Simulation summary

At the r2SCAN level, a 2D form of BiIn₃Se₃Te₃ shows an E_f of -0.45 eV atom⁻¹.

According to LDA, Mn₂RuCoGe₂ (P6̄m2, No. 187) has a magnetization M of 0.86 μB/atom.

According to PBEsol, L12 PtAu₃ (+0.5% uniaxial strain along [111]) (remark: doubtful: the k-mesh, or the interpolation on it, may be too coarse) has a density of states N(E) averaged over approximately EF ± 0.2 eV of 0.468 states/eV per atom and an avg. Fermi velocity vF of 6.832 10⁵ m/s.

According to LDA, cubic CsPbBr₃ (Pm3̄m, No. 221) has a me* of 0.16 m0.

According to r2SCAN, CrB-type ZrSi has a density of states N(E) averaged over approximately EF ± 0.2 eV of 0.269 states/eV per atom, an avg. Fermi velocity vF of 5.143 10⁵ m/s, a shear modulus (VRH average) of 96.57 GPa, an E_Hill of 238.3 GPa, a total energy with respect to the Pnma structure of 1.20 meV atom⁻¹ and a VRH Poisson's ratio of 0.234.

According to LDA, Nb2W2SSe7 (P3m1) (at 2 GPa) has an atomic volume of 19.2 Å³ per atom.

According to HSE06, WZrSe₂Te₂ (P3m1, No. 156) (on the lattice of WMoSe2Te2) has a calculated E_gap of 0.00 eV.

According to LDA, SnGe (C2/m) (+4.5% biaxial strain in the (010) plane) has a density of states N(E) averaged over approximately EF ± 0.2 eV of 0.445 states/eV per atom, a strain energy Es of 17.97 meV atom⁻¹ and a direction-averaged in-plane stress σip (positive for tension) of -0.014 GPa.

According to PBE, Zn₅HgSe₂Te₄ (P3m1, No. 156) (on the lattice of Cd5HgSe2Te4) has an average nearest-neighbor distance ⟨dNN⟩ of 2.752 Å and a mean distance d_avg of the 4 nearest atoms from the Zn site of 2.786 Å.

At the PBE level, CrMoN₂ (P3̄m1, No. 164) (+3% biaxial strain in the (0001) plane) (remark: doubtful) shows an atomic volume of 9.5 Å³ per atom.

When MgSc2S4 (Fd-3m) is measured, the band gap is 3.0 eV (powder, 300 K, optical). At the PBEsol level, MgSc₂S₄ thiospinel shows a calculated E_gap of 1.45 eV.

According to PBEsol, V₃PtZn₈ (P4/mmm, No. 123) (remark: not the ground state; doubtful: it includes the strain energy of another functional's geometry) has an E_f of -0.12 eV atom⁻¹.